{"compound": "In5GaSe6", "system": "sheet, +2.4% biaxial strain in its plane", "method": "PBE", "calculated minimum direct band gap [eV]": 1.158}
{"compound": "Ga2Al5As7", "space_group": "C2", "system": "C2 order with 43% unlike pairs", "method": "PBEsol", "calculated minimum direct band gap [eV]": 1.437}
{"compound": "hexagonal Ga1 In1 N2", "space_group": "P-6m2", "method": "r2SCAN", "calculated minimum direct band gap [eV]": 0.580, "observed": "In0.5Ga0.5N (alloy, wurtzite, P63mc): band gap 1.75 eV (film, 295 K, optical absorption)"}
{"compound": "rhombohedral Mg1 N2 Sn1", "space_group": "R-3m", "method": "GW (G₀W₀@PBE)", "calculated minimum direct band gap [eV]": 3.072, "observed": "Mg1 N2 Sn1 (alloy, Fm-3m): band gap 2.3 eV"}
{"compound": "monoclinic In1 Lu1 O7 Si2", "space_group": "C2", "method": "HSE06@PBE", "calculated minimum direct band gap [eV]": 5.141}
{"compound": "InAl2Sb3", "space_group": "P1", "system": "+4.5% uniaxial strain along [001], other dimensions held", "method": "r2SCAN+D3(BJ)-ATM", "calculated minimum direct band gap [eV]": 0.829}
{"compound": "monoclinic WO3", "space_group": "P21/c", "system": "uniaxial strain ε = -1.6% along [100]", "method": "PBE", "calculated minimum direct band gap [eV]": 1.391, "observed": "unstrained WO3 (P21/c): smallest direct gap 3.5 eV (direct optical gap, photoelectrochemical)"}
{"compound": "orthorhombic Ge1 O6 Si2", "space_group": "C222", "method": "GLLB-SC", "calculated minimum direct band gap [eV]": 7.846}
{"compound": "rhombohedral In1 O6 Sc3", "space_group": "R3", "system": "(0001)-plane biaxial strain: +1%", "method": "mBJ", "calculated minimum direct band gap [eV]": 5.527}
{"compound": "cubic perovskite CsCdF3", "space_group": "Pm-3m", "method": "WC", "calculated minimum direct band gap [eV]": 4.287}
{"compound": "trigonal In4 S1 Se3", "space_group": "P3m1", "method": "HSE06", "calculated minimum direct band gap [eV]": 1.185}
{"compound": "monoclinic Ge1 O4 Si1", "space_group": "Cc", "system": "(001)-plane biaxial strain: -1.6%", "method": "PBEsol", "calculated minimum direct band gap [eV]": 4.162}
{"compound": "4H-SnS2", "method": "HSE06@PBE", "calculated minimum direct band gap [eV]": 2.193, "observed": "SnS2 (P-3m1): smallest direct gap 2.88 eV (optical measurement)"}
{"compound": "Ga3As2N", "system": "sheet", "method": "HSE03", "calculated minimum direct band gap [eV]": 1.042}
{"compound": "monoclinic Ga4 In1 N6 Y1", "space_group": "Cm", "method": "PBEsol", "calculated minimum direct band gap [eV]": 1.477}
{"compound": "Cl4 Mg1 Zn1", "system": "isolated sheet", "method": "r2SCAN+D3(BJ)", "calculated minimum direct band gap [eV]": 5.485}